First-principles data

compound; symmetry; case; theory; result; measured
rhombohedral Ag₃AsO₃; R3c, #161; biaxially strained by -0.75% in the (0001) plane; r2SCAN; "lattice constant a 8.009 Å; lattice constant c 10.65 Å; density 7.518 g/cm³; mean distance to the nearest neighbour 1.979 Å; shortest distance from Ag to its first shell of neighbours 2.270 Å; longest distance from Ag to its first shell of neighbours 2.517 Å"; -
Sc3TeS2; P-3m1; at 2 GPa; r2SCAN+D3(BJ); "lattice constant a 3.722 Å; lattice constant c 21.59 Å; density 4.187 g/cm³; mean distance to the nearest neighbour 2.653 Å; shortest distance from Te to its first shell of neighbours 2.854 Å; longest distance from Te to its first shell of neighbours 2.917 Å"; -
stannite-type Cu₂ZnSiTe₄; -; biaxially strained by +2.4% in the (001) plane; HSE06; "lattice constant a 6.137 Å; lattice constant c 11.66 Å; density 5.530 g/cm³; mean distance to the nearest neighbour 2.585 Å; shortest distance from Zn to its first shell of neighbours 2.723 Å; longest distance from Zn to its first shell of neighbours 2.723 Å"; "unstrained Cu2ZnSiTe4 (stannite, I-42m): density 5.77 g/cm³ (300 K, X-ray); unstrained Cu2ZnSiTe4 (tetragonal, I-42m): a = 5.98, c = 11.78 Å"
tetragonal Zr₄Co₃NiSi₄; I4̄2m, #121; biaxially strained by +1% in the (001) plane; PBEsol; "lattice constant a 5.815 Å; lattice constant c 11.42 Å; density 6.131 g/cm³; mean distance to the nearest neighbour 2.494 Å; shortest distance from Co to its first shell of neighbours 2.489 Å; longest distance from Co to its first shell of neighbours 2.506 Å"; -
trigonal Ge₆SSe₃Te₂; P3m1, #156; biaxially strained by +2% in the (0001) plane; HSE06; "lattice constant a 4.068 Å; lattice constant c 20.53 Å; density 5.419 g/cm³; mean distance to the nearest neighbour 2.708 Å; shortest distance from Ge to its first shell of neighbours 2.609 Å; strain normal to the (0001) plane -2.332 %"; -
tetragonal copper cadmium germanium selenide; -; -; r2SCAN; "lattice constant a 5.777 Å; lattice constant c 11.09 Å; density 5.637 g/cm³; mean distance to the nearest neighbour 2.440 Å; shortest distance from Ge to its first shell of neighbours 2.407 Å; longest distance from Ge to its first shell of neighbours 2.407 Å"; a = 5.747, c = 11.051 Å (powder X-ray diffraction), density 5.45 g/cm³ (α, stannite type)
tetragonal CSe₂ (carbon diselenide); P4₂/mnm, #136; -; r2SCAN+rVV10; "lattice constant a 5.543 Å; lattice constant c 5.845 Å; density 3.143 g/cm³; mean distance to the nearest neighbour 1.691 Å; shortest distance from Se to its first shell of neighbours 1.691 Å; longest distance from Se to its first shell of neighbours 1.691 Å"; -
rhombohedral ordered Hg₀.₆Zn₀.₄Te; R3̄m, #166; -; PBEsol; "lattice constant a 4.132 Å; lattice constant c 51.46 Å; density 8.972 g/cm³; mean distance to the nearest neighbour 2.898 Å"; -
monoclinic Ca₃Ag₄In₂; C2/m, #12; -; r2SCAN; "lattice constant a 11.29 Å; lattice constant b 4.771 Å; lattice constant c 9.089 Å; density 5.854 g/cm³; mean distance to the nearest neighbour 2.922 Å; β of the conventional cell 115.2 °"; -
SnGeSi8; Imm2; +1% uniaxial strain along [001]; HSE06; "lattice constant a 3.919 Å; lattice constant b 3.919 Å; lattice constant c 28.20 Å; density 3.190 g/cm³; mean distance to the nearest neighbour 2.393 Å; shortest distance from Ge to its first shell of neighbours 2.410 Å"; -
monoclinic Y₈ON; C2, #5; -; r2SCAN; "lattice constant a 11.72 Å; lattice constant b 5.360 Å; lattice constant c 10.54 Å; density 4.169 g/cm³; mean distance to the nearest neighbour 2.192 Å; β of the conventional cell 116.9 °"; -
NiGe; C2/m; -; r2SCAN; "lattice constant a 11.68 Å; lattice constant b 3.783 Å; lattice constant c 4.895 Å; density 8.224 g/cm³; mean distance to the nearest neighbour 2.408 Å; β of the conventional cell 101.2 °"; -
monoclinic Cu₂SO₃; P2₁/c, #14; biaxially strained by +1.6% in the (010) plane; r2SCAN; "lattice constant a 4.308 Å; lattice constant b 7.162 Å; lattice constant c 9.630 Å; density 4.946 g/cm³; mean distance to the nearest neighbour 1.706 Å; shortest distance from S to its first shell of neighbours 1.520 Å"; -
BaYCu2Ga2; P-3m1; -2.4% uniaxial strain along [1-100]; r2SCAN; "lattice constant a 4.422 Å; lattice constant c 7.880 Å; density 6.034 g/cm³; mean distance to the nearest neighbour 2.753 Å; shortest distance from Ba to its first shell of neighbours 3.554 Å; longest distance from Ba to its first shell of neighbours 3.940 Å"; -
paramontroseite VO2; Pnma; +2% uniaxial strain along [001]; r2SCAN; "lattice constant a 9.197 Å; lattice constant b 2.830 Å; lattice constant c 4.904 Å; density 4.316 g/cm³; mean distance to the nearest neighbour 1.847 Å; shortest distance from O to its first shell of neighbours 1.838 Å"; "VO2 (Pnma): a = 9.446 Å (quoted from Muller and Joubert, on the paper's own axes); unstrained VO2 (paramontroseite, orthorhombic, Pnma): density 4 g/cm³"
orthorhombic SnO (tin(II) oxide); Pca2₁, #29; under uniaxial strain of +3% in the [100] direction; r2SCAN+rVV10; "lattice constant a 5.499 Å; lattice constant b 5.583 Å; lattice constant c 5.070 Å; density 5.748 g/cm³; mean distance to the nearest neighbour 2.107 Å; shortest distance from O to its first shell of neighbours 2.107 Å"; unstrained SnO (tetragonal, P4/nmm): density 6.45 g/cm³ (298 K)
MnCoNi6; Pmm2; -; PBEsol; "lattice constant a 4.009 Å; lattice constant b 4.934 Å; lattice constant c 4.289 Å; density 9.122 g/cm³; mean distance to the nearest neighbour 2.438 Å; shortest distance from Co to its first shell of neighbours 2.448 Å"; -
monoclinic Bi₃SbSe₂Te₄; Pm, #6; biaxially strained by -1% in the (010) plane; HSE06+D3; "lattice constant a 7.314 Å; lattice constant b 4.279 Å; lattice constant c 10.39 Å; density 7.442 g/cm³; mean distance to the nearest neighbour 2.989 Å; shortest distance from Se to its first shell of neighbours 3.013 Å"; -
orthorhombic LaTaN₂O; Fmmm, #69; biaxially strained by +1.5% in the (001) plane; HSE06; "lattice constant a 8.005 Å; lattice constant b 8.122 Å; lattice constant c 8.175 Å; density 9.094 g/cm³; mean distance to the nearest neighbour 2.151 Å; shortest distance from Ta to its first shell of neighbours 2.044 Å"; -
In2ZnSiO4; C2/m; -; r2SCAN; "lattice constant a 12.95 Å; lattice constant b 2.876 Å; lattice constant c 5.229 Å; density 6.643 g/cm³; mean distance to the nearest neighbour 1.943 Å; β of the conventional cell 96.39 °"; -
triclinic ordered Li₂Sn₀.₅Si₀.₅S₃; P1, #1; under uniaxial strain of +4.5% in the [100] direction; HSE06; "lattice constant a 6.779 Å; lattice constant b 6.716 Å; lattice constant c 6.751 Å; density 2.398 g/cm³; mean distance to the nearest neighbour 2.269 Å; shortest distance from S to its first shell of neighbours 2.079 Å"; -
cubic Mn₂Co₂₁B₆; Fm3̄m, #225; external pressure of 1.5 GPa; r2SCAN; "lattice constant a 10.39 Å; density 8.365 g/cm³; mean distance to the nearest neighbour 2.106 Å; shortest distance from Mn to its first shell of neighbours 2.391 Å; longest distance from Mn to its first shell of neighbours 2.391 Å; change in volume -0.684 %"; -
monoclinic BeZnSe₂; Cm, #8; -; HSE06; "lattice constant a 12.66 Å; lattice constant b 3.815 Å; lattice constant c 6.679 Å; density 4.850 g/cm³; mean distance to the nearest neighbour 2.289 Å; β of the conventional cell 99.54 °"; -
monoclinic TiSn₄S₈Se₂; C2/m, #12; -; r2SCAN+D3(BJ); "lattice constant a 22.63 Å; lattice constant b 3.638 Å; lattice constant c 8.672 Å; density 4.503 g/cm³; mean distance to the nearest neighbour 2.543 Å; β of the conventional cell 104.6 °"; -
Lu8O8H7F; R3m; -; HSE06; "lattice constant a 7.384 Å; lattice constant c 18.20 Å; density 9.009 g/cm³; mean distance to the nearest neighbour 2.210 Å; shortest distance from H to its first shell of neighbours 2.245 Å; longest distance from H to its first shell of neighbours 2.643 Å"; -
triclinic C₄H₅N₃O₅; P1̄, #2; external pressure of 1 GPa; r2SCAN+D3(BJ); "lattice constant a 6.134 Å; lattice constant b 6.758 Å; lattice constant c 7.872 Å; density 1.925 g/cm³; mean distance to the nearest neighbour 1.137 Å; shortest distance from H to its first shell of neighbours 0.972 Å"; C4H5N3O5 (P-1): a = 6.302, b = 6.923, c = 8.233 Å (single crystal, 170 K, single-crystal X-ray diffraction, on the paper's own axes)
TaTiAl10; R-3; -0.5% biaxial strain in the (11-20) plane; r2SCAN; "lattice constant a 4.974 Å; lattice constant c 26.46 Å; density 4.363 g/cm³; mean distance to the nearest neighbour 2.729 Å; shortest distance from Ta to its first shell of neighbours 2.751 Å; longest distance from Ta to its first shell of neighbours 2.885 Å"; -
Cr8Al; I4/mmm; -; PBEsol; "lattice constant a 8.538 Å; lattice constant c 2.822 Å; density 7.152 g/cm³; mean distance to the nearest neighbour 2.402 Å"; -
monoclinic WTa₂Al₈; C2/m, #12; under uniaxial strain of -1% in the [001] direction; r2SCAN; "lattice constant a 9.296 Å; lattice constant b 3.799 Å; lattice constant c 9.828 Å; density 7.450 g/cm³; mean distance to the nearest neighbour 2.678 Å; shortest distance from Al to its first shell of neighbours 2.661 Å"; -
tetragonal CuAl₆; I4/mmm, #139; biaxially strained by -0.75% in the (001) plane; r2SCAN; "lattice constant a 2.790 Å; lattice constant c 27.01 Å; density 3.560 g/cm³; mean distance to the nearest neighbour 2.703 Å; shortest distance from Cu to its first shell of neighbours 2.587 Å; longest distance from Cu to its first shell of neighbours 2.790 Å"; -
Fe5PtPdNi3; P4mm; -; PBEsol; "lattice constant a 2.582 Å; lattice constant c 17.79 Å; density 10.60 g/cm³; mean distance to the nearest neighbour 2.513 Å"; -
Ba5V5O14; P-3m1; at 8 GPa; r2SCAN; "lattice constant a 5.634 Å; lattice constant c 11.85 Å; density 5.941 g/cm³; mean distance to the nearest neighbour 2.014 Å; shortest distance from V to its first shell of neighbours 1.700 Å; longest distance from V to its first shell of neighbours 2.016 Å"; Ba5V5O14 (P-3m1) at ambient pressure: a = 5.78, c = 11.897 Å (powder, Guinier XRD)